Computed values

chalcopyrite CuGaTe2 [I-42d], (110) surface, 8.5 Å film by PBEsol → ionization potential 4.76 eV
CdZnTe2 [P3m1], (11-20) surface, 4.4 Å film by HSE06 → ionization potential 6.09 eV
rock-salt rubidium chloride(001) slab [Fm-3m, #225], film thickness 13.1 Å by PBE+D3 → ionization potential 6.03 eV
2H-molybdenum(IV) telluride [P63/mmc, #194], isolated sheet, 1-layer by vdW-DF-cx → ionization potential 5.00 eV; vs measured: MoTe2 (P63/mmc): ionisation energy = 4.9 eV ((0001) face, photoemission)
skippenite (Bi2Se2Te), isolated sheet, 3-layer-thick film by r2SCAN+D3(BJ) → ionization potential 5.65 eV
magnesium mercury zinc sulfide (MgHgZn3S5) [R3m, #160], (11-20) slab, film thickness 5.8 Å by PBEsol → ionization potential 5.88 eV
β-InGaO3(100) slab, film thickness 6.4 Å by r2SCANh → ionization potential 7.65 eV
gallium aluminum antimonide (GaAlSb2) [R3m, #160], (11-20) slab, film thickness 6.6 Å by HSE06 → ionization potential 5.15 eV
chalcopyrite silver indium ditelluride(110) slab, film thickness 9.1 Å by revTPSS → ionization potential 5.22 eV
ScAlN2 [Cm], (010) surface, 10.1 Å film by PBEsol → ionization potential 4.26 eV
AlBP2, sheet by PBEsol → ionization potential 5.31 eV
ZnSe (zinc(II) selenide), (110) slab, film thickness 10.0 Å by PBE → ionization potential 5.64 eV; vs measured: ionisation energy = 6.82 eV ((110) face)
YCuOTe(11-20) slab [P3m1, #156], film thickness 4.0 Å by PBE → ionization potential 4.46 eV
MgWO4 [I41/amd], (110) surface, 9.5 Å film by SCAN → ionization potential 7.62 eV
stishovite (SiO2) [P42/mnm], (100) surface, 10.6 Å film by PBE0@PBE → ionization potential 10.38 eV; vs measured: SiO2 (amorphous): ionisation energy = 9.4 eV
Au2WS4 [P-42m], sheet, 1 layer by PBE+D3(BJ) → ionization potential 5.05 eV
antifluorite Li2Se [Fm-3m], (110) surface, 17.0 Å film by r2SCAN → ionization potential 5.48 eV
YN [Fm-3m], (001) surface, 7.2 Å film by LDA → ionization potential 3.43 eV
InGaN2 [R3m], (11-20) surface, 10.2 Å film by vdW-DF-cx → ionization potential 5.24 eV
CdZnSSe(11-20) slab [R3m, #160], film thickness 10.0 Å by r2SCAN+D3(BJ) → ionization potential 5.99 eV
In2GaSb3 [P3m1], (11-20) surface, 6.8 Å film by r2SCAN → ionization potential 4.77 eV
Cd2SSe [P3m1], (11-20) surface, 4.3 Å film by HSEsol → ionization potential 6.70 eV
rock-salt silver(I) chloride(001) slab, film thickness 8.2 Å by r2SCAN → ionization potential 5.68 eV; vs measured: AgCl (Fm-3m): ionisation energy = 6 eV (photoemission threshold)
rutile hafnium dioxide(001) slab [P42/mnm, #136], film thickness 6.4 Å by LDA → ionization potential 6.77 eV